ordered Ga₀.₂Al₀.₈P (#82) by PBE+D3(BJ) (remark: doubtful) => mean electron effective mass 0.34 electron masses
Mg2ZnO3 (I4/mmm), (001) surface, 6.3 Å film by r2SCAN => electron affinity 2.01 eV
Zn₄SnSiO₈ (#82), Ga(Zn) center, 1 of 8 replaced by PBEsol => substitution energy 0.07 eV
Sc₂InAlN₄ (#166), (112̄0) slab, slab thickness = 4.7 Å by r2SCAN => surface energy 2.64 J/m²
CaMg₂Sb₂ (#164) by PBEsol => lattice constant a 4.643 Å, lattice constant c 7.464 Å, density 3.959 g/cm³, mean distance to the nearest neighbour 2.920 Å, shortest distance between two atoms 2.843 Å [experiment: a = 4.649, c = 7.561 Å (polycrystal, powder X-ray diffraction), density 3.95 g/cm³ (Al2CaSi2 type, direct density measurement)]
Ni₂PdAu (#25) by PBE => lattice constant a 2.754 Å, lattice constant b 4.303 Å, lattice constant c 4.751 Å, density 12.41 g/cm³, mean distance to the nearest neighbour 2.643 Å, mean distance from Ni to its 12 nearest neighbours 2.712 Å
TiN, Oᵢ⁰ center, titanium-rich, 32 atoms/cell by PBEsol => formation energy 2.41 eV
Pb3Sn2S2Se3 (Cm) by PBEsol => calculated gap between filled and empty levels 0.038 eV
HfTaSi (#38), (010) slab, slab thickness = 5.3 Å by PBE => density of states within about 0.2 eV of the Fermi level 0.658 states/eV per atom
GaAs, (110) slab, slab thickness = 6.1 Å by PBEsol => electron affinity 4.68 eV [experiment: electron affinity 4.07 eV (single crystal, (110) face, photoelectric threshold minus gap)]
CoFe, (110) film, about 8 Å thick, with Al for the outermost Fe by PBE => density of states within about 0.2 eV of the Fermi level 0.614 states/eV per atom, spin polarisation near the Fermi level -7.61 %, largest spin moment on one atom 2.644 μB
3C-SiC by revPBE => calculated band gap 1.43 eV [experiment: band gap 2.3 eV (β, sphalerite, 298 K)]
HfSnS₄ (#74), (110) slab, slab thickness = 5.2 Å by HSE06@PBE => ionization potential 6.68 eV
ZrNbCN (#160), B(C) center, dopant: B, 25% by revTPSS => density of states within about 0.4 eV of the Fermi level 0.326 states/eV per atom
Ti₅Nb₂N₇ (#12), V(N)⁰ center (site 4 of 4), pure-element reservoirs, 42-atom supercell by r2SCAN (remark: doubtful: it includes the strain energy of another functional's geometry) => formation energy 2.62 eV
NaTl (#227), (001) slab, slab thickness = 9.6 Å by r2SCAN+SOC (remark: doubtful: it includes the strain energy of another functional's geometry) => surface energy 0.44 J/m²